orthorhombic Cu<sub>2</sub>GeSe<sub>3</sub> (No. 36) (-0.5% (010) biaxial strain) was studied in N12-SX, where its calculated lowest direct band-gap energy E<sub>dir</sub> equals 0.914 eV. Measurements on unstrained Cu2GeSe3 (Imm2) find a band gap of 0.8 eV (thermal gap).
A 2D sheet of HfSn<sub>2</sub>S<sub>6</sub> was studied in DFT (PBEsol), where its calculated lowest direct band-gap energy E<sub>dir</sub> equals 1.492 eV.
monoclinic SnPt<sub>3</sub>S<sub>8</sub> (No. 12) (+2.4% (100) biaxial strain) was studied in r²SCAN+rVV10, where its calculated lowest direct band-gap energy E<sub>dir</sub> equals 1.034 eV.
triclinic C<sub>9</sub>H<sub>7</sub>N<sub>5</sub> (No. 2) (at 1.5 gigapascals) was studied in GW (G0W0@r²SCAN), where its calculated lowest direct band-gap energy E<sub>dir</sub> equals 6.053 eV.
Within DD-RSH-CAM, orthorhombic Cs<sub>4</sub>Au<sub>2</sub>BiP (No. 38) is found to have a calculated lowest direct band-gap energy E<sub>dir</sub> of 1.665 eV.
monoclinic RhTeBr (No. 12) was studied in rMS-RPBEl, where its calculated lowest direct band-gap energy E<sub>dir</sub> equals 0.815 eV.
triclinic C<sub>6</sub>H<sub>8</sub>B<sub>2</sub>O<sub>4</sub> (No. 2) (-1.2% (010) biaxial strain) was studied in r²SCAN+D3(BJ), where its calculated lowest direct band-gap energy E<sub>dir</sub> equals 3.547 eV.
Within hybrid DFT (HSE06), monoclinic ScAgTeSe (No. 10) is found to have a calculated lowest direct band-gap energy E<sub>dir</sub> of 1.028 eV.
rhombohedral NaAlAg<sub>2</sub>Cl<sub>6</sub> (No. 146) (at 6 gigapascals) was studied in hybrid DFT (HSE06), where its calculated lowest direct band-gap energy E<sub>dir</sub> equals 4.865 eV and its reciprocal of the direction-averaged inverse hole effective mass equals 2.523 m₀.
Within hybrid DFT (HSE06), lonsdaleite Si (-3.6% biaxial (11-20) strain at constant perpendicular cell length) is found to have a calculated lowest direct band-gap energy E<sub>dir</sub> of 1.475 eV. When unstrained Si (Fd-3m) is measured, the smallest direct gap is 3.5 eV (298 K, at zone centre).
Bi2AsSe2 (C2/m) was studied in optB88-vdW (remark: doubtful: the gap is so narrow that the bands may be crossed or inverted), where its calculated lowest direct band-gap energy E<sub>dir</sub> equals 0.192 eV.
Within hybrid DFT (HSE06), orthorhombic Hg<sub>2</sub>Cd<sub>3</sub>Se<sub>4</sub>Te (No. 44) is found to have a calculated lowest direct band-gap energy E<sub>dir</sub> of 0.577 eV.
Within evGW0@PBEsol, orthorhombic Cd<sub>3</sub>Be<sub>2</sub>Se<sub>4</sub>Te (No. 44) is found to have a calculated lowest direct band-gap energy E<sub>dir</sub> of 1.594 eV.
Within hybrid DFT (HSE06), monoclinic Pb<sub>3</sub>HgSSe<sub>3</sub> (No. 8) is found to have a calculated lowest direct band-gap energy E<sub>dir</sub> of 1.233 eV, a modulus of rigidity (Hill average) of 15.55 GPa, an E<sub>Hill</sub> of 38.31 GPa, a VRH Poisson's ratio of 0.232, a longitudinal sound speed in the polycrystalline material of 2.411 km s⁻¹ and a speed of sound (shear waves, polycrystal) of 1.424 km s⁻¹.
Within evGW@r²SCAN, monoclinic C<sub>2</sub>H<sub>6</sub>Zn (No. 14) (at 4 gigapascals) is found to have a calculated lowest direct band-gap energy E<sub>dir</sub> of 7.198 eV.
trigonal PbHg<sub>2</sub>S<sub>3</sub> (No. 156) was studied in DD-PBE0, where its calculated lowest direct band-gap energy E<sub>dir</sub> equals 0.877 eV.
Within GLLB-SC, trigonal Ge<sub>2</sub>Bi<sub>2</sub>S<sub>5</sub> (No. 164) (-1.2% (0001) biaxial strain) is found to have a calculated lowest direct band-gap energy E<sub>dir</sub> of 1.177 eV.
triclinic C<sub>9</sub>H<sub>6</sub>FeO<sub>8</sub> (No. 2) was studied in rVV10, where its calculated lowest direct band-gap energy E<sub>dir</sub> equals 2.224 eV.
triclinic Li<sub>4</sub>Tl<sub>2</sub>Al<sub>2</sub>Se<sub>3</sub>S<sub>5</sub> (No. 1) was studied in TASK, where its calculated lowest direct band-gap energy E<sub>dir</sub> equals 2.635 eV.
rhombohedral W<sub>2</sub>S<sub>3</sub>Se (No. 160) (-1.2% (0001) biaxial strain) was studied in HSE06+D3(BJ), where its calculated lowest direct band-gap energy E<sub>dir</sub> equals 2.351 eV.
monoclinic Rb<sub>2</sub>LaSbTe<sub>3</sub>S (No. 6) was studied in r²SCANh, where its calculated lowest direct band-gap energy E<sub>dir</sub> equals 2.304 eV.
Within B1WC, tetragonal BaScSiF (No. 129) is found to have a calculated lowest direct band-gap energy E<sub>dir</sub> of 1.591 eV.
monoclinic GaBr<sub>2</sub> (No. 12) (at 6 gigapascals) was studied in hybrid DFT (HSE06), where its calculated lowest direct band-gap energy E<sub>dir</sub> equals 3.533 eV, its reciprocal of the direction-averaged inverse hole effective mass equals 0.632 m₀ and its median optical excitation energy equals 7.793 eV.
Within r²SCAN0, Zn4HgSeTe4 (P1) (+1.6% biaxial strain in the (001) plane) is found to have a calculated lowest direct band-gap energy E<sub>dir</sub> of 2.333 eV.
Within hybrid DFT (HSE06), trigonal LaInWO<sub>6</sub> (No. 149) is found to have a calculated lowest direct band-gap energy E<sub>dir</sub> of 4.265 eV.
cubic Rn (No. 229) was studied in LAK, where its calculated lowest direct band-gap energy E<sub>dir</sub> equals 4.953 eV.
Within hybrid DFT (HSE06), scheelite-type CaMoO<sub>4</sub> (No. 88) is found to have a calculated lowest direct band-gap energy E<sub>dir</sub> of 5.049 eV and a reciprocal of the direction-averaged inverse hole effective mass of 2.125 m₀. In the lab, it shows a band gap of 4.76 eV (single crystal, optical absorption edge).
cubic Ag<sub>2</sub>O (No. 227) was studied in WC, where its calculated lowest direct band-gap energy E<sub>dir</sub> equals 0.932 eV. Experiment gives Ag2O (Pn-3m) a band gap of 1.4 eV.
Within TASK, CBrN (I4mm) is found to have a calculated lowest direct band-gap energy E<sub>dir</sub> of 6.445 eV.
trigonal Al2LuYO6 (P-3m1, no. 164) was studied in DD-r²SCANH, where its calculated lowest direct band-gap energy E<sub>dir</sub> equals 6.912 eV.
Within DD-RSH-CAM, KBa2BiO5 (Immm) (-0.5% biaxial strain in the (010) plane) is found to have a calculated lowest direct band-gap energy E<sub>dir</sub> of 4.600 eV.
Within hybrid DFT (HSE06), CdZn5Se4Te2 (P31m) (+0.8% biaxial strain in the (0001) plane) is found to have a calculated lowest direct band-gap energy E<sub>dir</sub> of 1.876 eV, an E<sub>strain</sub> of 0.925 meV per atom and an average in-plane stress (tensile positive) of 0.872 GPa.